First-principles data

Experiment gives Cu2FeSnSe4 (I-42m) a formation enthalpy of -254 kJ/mol (298.15 K, calorimetry of direct synthesis from the elements). When stannite-type CFTSe is calculated with DFT (PBE), the ΔEf is -0.25 eV/atom.
We ran r2SCAN+U on tetragonal FeO6OsSr2 and found that its ΔEf is -2.31 eV/atom.
When Hg2MnI6 (mercury manganese iodide) in P2/c, no. 13 is calculated with r2SCAN+U+rVV10, the V/N is 40.2 A^3/atom.
When Ca3AlAs3 (calcium aluminum arsenide) in Pnma, no. 62 is calculated with HSE06 hybrid DFT, the calculated bandgap is 1.33 eV.
When Mg2ZrSe4 in Cmmm is calculated with r2SCAN meta-GGA, the ΔEf is -1.48 eV/atom.
We ran r2SCAN+rVV10 on ClI5Nb2 in P-1, no. 2 and found that its net magnetization is 0.00 Bohr magnetons per atom.
We ran DFT (PBE) on Co3IrBe4 intermetallic in Cmmm, no. 65 and found that its ρ is 8.96 g/cm^3, its formation energy with respect to competing phases is 15 meV atom⁻¹, its cohesive energy Ec is 5.02 eV/atom and its D(EF) is 0.83 per eV per atom.
Measurements on N2NaP (I-42d) find a volume of 10.78 Å³/atom (diffraction). We ran r2SCANh on chalcopyrite-type N2NaP and found that its V/N is 10.7 A^3/atom.
When Na2Mg(SO3)2·2H2O in P-1 is calculated with r2SCAN+rVV10, the ΔEf is -1.66 eV/atom.
When Rb2TlGaTe4 (rubidium thallium gallium telluride) in I-42m, no. 121 is calculated with r2SCAN meta-GGA, the calculated bandgap is 0.76 eV.
We ran r2SCAN meta-GGA on NH4MnAs3S6 in R3 and found that its ρ is 2.96 g/cm^3, its formation energy with respect to competing phases is -18 meV atom⁻¹ and its cohesive energy Ec is 3.30 eV/atom.
We ran HSE06 hybrid DFT on LiNdS2 (lithium neodymium sulfide) in Pm, no. 6 (remark: 4f levels left out) and found that its calculated min. direct gap is 0.90 eV.
We ran r2SCAN meta-GGA on Th3IrPt2Al3 intermetallic in P-62m, no. 189 and found that its V/N is 21.2 A^3/atom.
We ran r2SCANh on LuO(OH) (lutetium oxyhydroxide) in Pnma, no. 62 and found that its calculated bandgap is 5.83 eV.
Measurements on LuPO4 (I41/amd) find a band gap of 8.27 eV (approximate). When zircon-type LuPO4 in I41/amd is calculated with DFT (PBE), the calculated min. direct gap is 5.83 eV.
We ran r2SCAN+U on Ba3Fe4O9 in Cm and found that its ρ is 4.51 g/cm^3.